According to GGA-PBEsol, orthorhombic NaPtB in Pbam, No. 55 has a cell volume per atom of 15.2 Å^3/atom.

According to r²SCAN, PbFCl-type CaHCl in P4/nmm has a cell volume per atom of 16.7 Å^3/atom. In the lab, it shows a volume of 16.96 Å³/atom (diffraction).

According to r²SCAN, CdZn(CO3)2 in P-3 has a cell volume per atom of 10.4 Å^3/atom.

According to GGA-PBE, trigonal SnB<sub>2</sub>O<sub>3</sub>F<sub>2</sub> in P31m, No. 157 has a cell volume per atom of 11.2 Å^3/atom.

At the r²SCAN+rVV10 level, KNaTe in Pnma shows a cell volume per atom of 33.2 Å^3/atom. Experiment gives it a volume of 33.78 Å³/atom (diffraction).

At the HSE level, hexagonal ZnWN<sub>2</sub> in P6<sub>3</sub>mc, No. 186 shows a cell volume per atom of 10.4 Å^3/atom.

At the r²SCAN level, tetragonal BaMg<sub>2</sub>Ge<sub>2</sub> in I4/mmm, No. 139 shows a cell volume per atom of 24.7 Å^3/atom. When it is measured, the volume is 24.71 Å³/atom (diffraction).

At the r²SCAN level, RaBe2N2 in I4/mcm shows a cell volume per atom of 14.2 Å^3/atom.

According to r²SCAN, cubic CdO2 in Pa-3 has a cell volume per atom of 12.5 Å^3/atom.

According to r²SCAN+rVV10, hexagonal KBaBi in P6<sub>3</sub>/mmc, No. 194 has a cell volume per atom of 40.0 Å^3/atom.

At the r²SCAN level, cubic Zn<sub>3</sub>Sb<sub>4</sub>O<sub>6</sub>F<sub>6</sub> in I-43m, No. 217 shows a cell volume per atom of 14.3 Å^3/atom. Experimentally, Zn3Sb4O6F6 (I-43m) has a volume of 14.14 Å³/atom (293 K, diffraction).

At the r²SCAN level, trigonal Al<sub>4</sub>Sb<sub>2</sub>O<sub>9</sub> in P-3, No. 147 shows a cell volume per atom of 12.7 Å^3/atom.

According to r²SCAN+D4, monoclinic BiCdO<sub>2</sub>I in P2<sub>1</sub>/m, No. 11 has a cell volume per atom of 22.2 Å^3/atom.

According to r²SCAN+rVV10, CaBrCl in Pbca has a cell volume per atom of 26.3 Å^3/atom.

At the r²SCAN level, trigonal CdAlCl<sub>4</sub> in P-3, No. 147 shows a cell volume per atom of 29.1 Å^3/atom.

At the r²SCAN level, LiMgSi in P-62m shows a cell volume per atom of 16.8 Å^3/atom.

According to r²SCAN, LuFeB2 in Pnma has a cell volume per atom of 11.1 Å^3/atom.

According to r²SCAN+rVV10, trigonal LiYSe<sub>2</sub> in P3m1, No. 156 has a cell volume per atom of 23.1 Å^3/atom.

At the r²SCAN+U level, Ba2CoMoO6 in Fm-3m shows a cell volume per atom of 13.3 Å^3/atom. Experimentally, it has a volume of 13.22 Å³/atom (diffraction).

According to PBE0, Li3NbO4 in I-43m has a cell volume per atom of 9.2 Å^3/atom. As measured, it has a volume of 9.30 Å³/atom (295 K, diffraction).

At the r²SCAN+rVV10 level, tetragonal La<sub>2</sub>AcTl in P4/mmm, No. 123 shows a cell volume per atom of 33.6 Å^3/atom.

According to r²SCAN+rVV10, KInBr4 in Ama2 has a cell volume per atom of 36.3 Å^3/atom. As measured, KInBr4 (Pnna) has a volume of 35.49 Å³/atom (diffraction).

According to r²SCAN, Mg2Cu2GeSi in P4/nmm has a cell volume per atom of 15.9 Å^3/atom.

According to GGA-PBEsol, rhombohedral Ca<sub>2</sub>MgAl<sub>3</sub> in R-3m, No. 166 has a cell volume per atom of 22.2 Å^3/atom.

At the r²SCAN level, tetragonal Li<sub>6</sub>MgO<sub>4</sub> in P4<sub>2</sub>/nmc, No. 137 shows a cell volume per atom of 8.9 Å^3/atom.

At the GGA-PBE level, cubic In<sub>3</sub>VSe<sub>4</sub> in I-43m, No. 217 shows a cell volume per atom of 29.0 Å^3/atom.

At the r²SCAN level, hexagonal NaSnN in P6<sub>3</sub>mc, No. 186 shows a cell volume per atom of 17.4 Å^3/atom. In the lab, it shows a volume of 17.44 Å³/atom (220 K, diffraction).

At the LDA level, tetragonal Rb<sub>2</sub>MgSiO<sub>4</sub> in I-4, No. 82 shows a cell volume per atom of 15.0 Å^3/atom.

According to r²SCAN+rVV10, Hg4O in Pmma has a cell volume per atom of 23.3 Å^3/atom.

According to r²SCAN+rVV10, tetragonal Lu<sub>2</sub>ZrSb<sub>2</sub> in P4/nmm, No. 129 has a cell volume per atom of 25.7 Å^3/atom.

According to r²SCAN+rVV10, hexagonal RbYI<sub>3</sub> in P6<sub>3</sub>22, No. 182 has a cell volume per atom of 47.3 Å^3/atom.

According to r²SCAN, monoclinic Sn<sub>2</sub>(BF<sub>4</sub>)F<sub>3</sub> in C2/c, No. 15 has a cell volume per atom of 15.9 Å^3/atom. In the lab, Sn2(BF4)F3 (P21/c) shows a volume of 16.80 Å³/atom (diffraction).